Task: estimate the PBEsol result for indium gallium phosphide (InGa<sub>4</sub>P<sub>5</sub>) (I-4m2).
Answer: volume per atom 21.1 Å3/atom

Q: What does PET-OMAD-S (machine-learned potential) give for HfSnSiO<sub>6</sub> (P2) (-1.5% strain applied along the [010] axis)?
A: The elastic strain energy is 0.509 meV per atom and the uniaxial stress (tension positive) is -0.542 GPa.

Task: estimate the PBEsol result for Mo1 S1 Se3 V1 (P3m1).
Answer: density of states N(E) averaged over approximately E<sub>F</sub> ± 0.2 eV 0.385 states/eV per atom, spin polarization around the Fermi energy -32.73 % and largest on-site spin moment 0.585 μB

Task: estimate the LDA result for tin bismuth sulfide (SnBi<sub>2</sub>S<sub>6</sub>) (R3) (+2% biaxial strain in (0001), no Poisson relaxation).
Answer: density of states N(E) averaged over approximately E<sub>F</sub> ± 0.2 eV 0.489 states/eV per atom

Task: estimate the PBEsol result for tin sulfide (SnS<sub>2</sub>) (Fd-3m) (-0.8% strain applied along the [111] axis).
Answer: electron effective mass 0.39 m₀

Q: What does r2SCAN give for the Al-W-Co compound AlWCo<sub>4</sub> (F-43m)?
A: The density of states N(E) averaged over approximately E<sub>F</sub> ± 0.2 eV is 0.977 states/eV per atom, the spin polarization around the Fermi energy is -34.35 % and the largest on-site spin moment is 1.379 μB.

As measured, unstrained In2O3 (R-3c) has a volume of 12.61 Å³/atom (diffraction).
Task: estimate the PBEsol result for rh-In<sub>2</sub>O<sub>3</sub> (ε<sub>biax</sub> = +2% in the (0001) plane).
Answer: volume per atom 12.9 Å3/atom

Q: What does PBE+U give for strontium gadolinium aluminum phosphide (SrGd<sub>2</sub>AlP<sub>3</sub>) (Cmce)?
A: The magnetization M is 2.10 μ_B/atom.